Simulation summary

crystal; symmetry; system; method; remark; result; expt.
Bi3S3O2; I4/mmm; pressure: 4 GPa; rev-vdW-DF2; -; atomic volume 19.8 Å3/atom; Bi3S3O2 (I4/mmm) at ambient pressure: volume 20.31 Å³/atom (diffraction)
Zr2B3; Cmcm; +1% [001] uniaxial strain; r2SCAN+SOC; -; mean density of states in a window of roughly ±0.2 eV centred on EF 0.355 states/eV per atom; -
MgTe; Fm-3m; -; HSE06+BSE; -; refractive index at 589 nm including excitonic effects 3.384; -
F; Cmce; pressure: 8 GPa; SevenNet-0+D3(BJ) (machine-learned potential); doubtful: it relaxed to a cell whose proportions differ from the given one's by over 8%; atomic volume 10.9 Å3/atom; -
BiZrEr; P4/nmm; -; PET-OMat-S (machine-learned potential); without LO-TO splitting; highest phonon wavenumber at q = 0 (without LO–TO splitting) 198 cm-1; -
IrFeCaGe2; I-4m2; -; vdW-DF2; -; "mean density of states in a window of roughly ±0.2 eV centred on EF 0.805 states/eV per atom; spin polarization ratio near the Fermi energy -54.14 %; largest atomic spin magnetic moment 1.654 μ_B"; -
PbGaPt2Ca; P4/nmm; -; WC; -; atomic volume 20.8 Å3/atom; -
NbBi3O7; C222_1; +1.6% biaxial strain parallel to (010); r²SCAN; -; "cell parameter a 8.011 Å; unit cell dimension b 10.76 Å; lattice parameter c 7.736 Å; density ρ 8.283 g/cm³; mean nearest-neighbour distance 2.133 Å; shortest O–neighbor distance in the first coordination shell 1.904 Å"; -